Simulation summary

We ran revTPSS on α-Cs$_{3}$Sb$_{2}$Cl$_{9}$ (space group P321) and found that its a-axis lattice constant is 7.827 Å and its lattice parameter c is 9.397 Å. As measured, it has a = 7.633, c = 9.345 Å (diffraction).
When Heusler Ru2HfSn (space group Fm-3m) is calculated with MS2, the a-axis lattice constant is 6.373 Å.
We ran revPBE on inverse spinel CoFe$_{2}$O$_{4}$ (space group Imma) and found that its a-axis lattice constant is 5.986 Å, its b is 5.886 Å and its lattice parameter c is 8.458 Å.
When spinel ZnFe2O4 (space group Fd-3m) is calculated with r2SCANh, the a-axis lattice constant is 8.413 Å. In the lab, it shows a = 8.442 Å (spinel, powder, fine-grained, crystallites about 60 nm).